First-principles data

ZrFe6SiGe5 (P-6m2) | TPSS | theoretical VBM–CBM gap 0.0 eV
α-GeSe (Pnma), isolated sheet, 1L | HSE06@PBE | ionization potential 4.8 eV [measured: GeSe (orthorhombic layered, Pnma): ionisation energy = 5.48 eV (XPS)]
B4 ZnO (10-10) surface, film thickness 11.2 Å | LDA | surface formation energy 1.4 J/m2
trigonal GaAlNP (P3m1), neutral N self-interstitial (N_i), 36-atom supercell, elemental reference states | PBE (remark: doubtful: it includes the strain energy of another functional's geometry) | formation energy 1.0 eV
orthorhombic ordered Sn0.5Si0.25Ge0.25O2 (Immm) | rigid-ion Morse (force field) | volume 10 Å³ per atom
trigonal FePtNi intermetallic (P3m1), (11-20) surface plane, film thickness 6.6 Å | PBEsol | average distance from each atom to its closest neighbor 2.429 Å | film thickness (nucleus to nucleus) 5.288 Å | closest atom–atom distance 2.345 Å
titanium molybdenum nitride TiMoN2, thin film exposing the (10-10) face, ~7 Å thick, outermost N replaced by C | PW91 | N(E) within ~0.2 eV of EF 0.501 states/eV per atom
monoclinic MgZn5S2Se3Te (Pm) | PBEsol | mh* (harmonic average over directions) 0.308 m_e | Zn6S2Se3Te–Mg6S2Se3Te mixing energy (Pm endmembers as reference) 16.83 meV per atom
monoclinic ordered Sn0.25Si0.75O2 (C2) | rigid-ion Morse (force field) | volume 15 Å³ per atom
C15 HfZn2 (Fd-3m), V substituting for Hf, 1 in 8 | PBEsol | a-axis lattice constant 7.185 Å | mean dopant–neighbour distance over the 16 closest atoms 2.986 Å | atomic volume change ΔΩ/Ω0 -1.685 %
Rb2Mg8YLuSb8 (C2/m) | rSCAN (remark: doubtful: it includes the strain energy of another functional's geometry) | formation energy from the elements -0.7 eV per atom
orthorhombic titanium tin oxide TiSnO4 (100) surface (Cmmm), film thickness 10.0 Å | rev-vdW-DF2 | CBM depth below vacuum 6.8 eV
ZrHfS3Se (P3m1), Cl substituting for Se, 1 in 4 | rev-vdW-DF2 | theoretical widest band gap in the vicinity of the Fermi level 0.546 eV | theoretical ε(lowest unoccupied) − ε(highest occupied) 0.000 eV
GeNiSi, thin film exposing the (110) face, ~8 Å thick, outermost Si replaced by Ti | AM05 | electron work function 3.8 eV
trigonal indium gallium aluminum nitride In3GaAl2N6 (P3m1), In-site Zn (Zn_In) (site 3 of 3), 1/9 substitution | PET-OMat-S (machine-learned potential) | ΔE_sub 0.2 eV
In2O3 (C2/m), (110) surface, 6.4 Å film | PET-OMat-S (machine-learned potential) | surface formation energy 0.8 J/m2
tetragonal ordered CdTe0.5Se0.5 (P-4m2) | PBE | volume 33 Å³ per atom
monoclinic titanium tin platinum selenide TiSnPtSe6 (Cm), isolated sheet, 3 layers thick | PBE+D3(BJ) | average distance from each atom to its closest neighbor 2.547 Å | thickness t measured between outermost atomic centres 14.86 Å | mean layer spacing 5.786 Å
tetragonal Fe2CoNi2 intermetallic (I4/mmm), Ni-site Al (Al_Ni), 1/10 substitution | r2SCAN (remark: doubtful: it includes the strain energy of another functional's geometry) | ΔE_sub -1.0 eV
ordered AlTe0.5Se0.125S0.375, isolated sheet | r2SCAN (remark: doubtful) | CBM depth below vacuum 3.7 eV
C, substitutional B dopant (B_C) in a sheet, doped with 12.5% boron | HSE06 | electron work function 5.6 eV
tetragonal RuNi intermetallic (P4/mmm) | LDA | theoretical VBM–CBM gap 0.0 eV
monoclinic tungsten molybdenum sulfide WMo2S6 (Cm) | PET-MAD-S 1.6+D3(BJ) (machine-learned potential) | formation energy from the elements -1.1 eV per atom
monoclinic chromium niobium sulfide CrNbS4 (Cm) | PBE+D3(BJ) | volume 17 Å³ per atom